DFT results

| crystal | symmetry | system | method | result | experiment |
|---|---|---|---|---|---|
| SnHg3S4 | P-43m | - | evGW0@PBEsol | theoretical smallest direct gap 1.555 eV | - |
| perovskite potassium zinc fluoride | Pm3̄m, #221 | - | GW (G₀W₀@PBE) | theoretical smallest direct gap 9.079 eV | - |
| In3Ga3Al4P6As4 | Cm | - | HSE06 hybrid DFT | theoretical smallest direct gap 1.791 eV | - |
| CuNaSe | Cmme, #67 | (001) plane strained biaxially by +2%, remaining dimensions unchanged | DD-r2SCANH | theoretical smallest direct gap 3.852 eV; median energy of the optical transitions 6.670 eV | - |
| CaLaPTe | R3m, #160 | - | HSE12 | theoretical smallest direct gap 2.317 eV; hole mass (harmonic mean over directions) 0.354 m_e | - |
| PtSe₆Sn₂ | C2/m, #12 | -1% equibiaxial strain in (001) | DFT-LDA | theoretical smallest direct gap 0.830 eV | - |
| nitrogen | Immm, #71 | under 1.5 GPa pressure | DD-r2SCANH | theoretical smallest direct gap 13.96 eV | N2 (Pa-3): optical gap 8.5 eV (film, 6 K, VUV absorption) |
| Al₄GaNP₄ | Imm2, #44 | -2% uniaxial strain parallel to [001] | HSE06@PBE | theoretical smallest direct gap 1.447 eV | - |
| yttrium oxyiodide | R3̄m, #166 | - | HSE06+D3 | theoretical smallest direct gap 3.361 eV; shear modulus (Hill average) 15.73 GPa; Young's modulus (Hill average) 40.13 GPa; elastic constant C11 110.5 GPa; elastic constant C12 33.35 GPa; elastic constant C13 6.52 GPa | - |
| strontium pyrovanadate | Cmcm, #63 | using the Sr₂Ta₂O₇ cell parameters | HSE06 hybrid DFT | theoretical smallest direct gap 2.423 eV | unstrained Sr2V2O7 (P-1): band gap 2.97 eV (powder, UV-visible absorption edge) |
| beta-acetonitrile (C2H3N) | Cmc21 | at 1 GPa | evGW0@r2SCAN | theoretical smallest direct gap 11.10 eV | - |
| fluorine | I4̄3m, #217 | - | mBEEF | theoretical smallest direct gap 3.908 eV | - |
| Al₇As₆GaP₂ | Pm, #6 | - | DFT-LDA | theoretical smallest direct gap 1.321 eV | - |
| Ne | Fm-3m | - | LDA+SOC | theoretical smallest direct gap 11.53 eV | Ne (Fm-3m): band gap 21.58 eV (at an unstated temperature, by optical transmission, on a film) |
| C₅H₅Cl₃Ti | P2₁/m, #11 | under 2 GPa pressure | DD-RSH-CAM | theoretical smallest direct gap 5.336 eV | - |
| C₃H₂₀N₄S₁₀ | Fmm2, #42 | under 1 GPa pressure | r2SCAN+D3(BJ) | theoretical smallest direct gap 1.786 eV | - |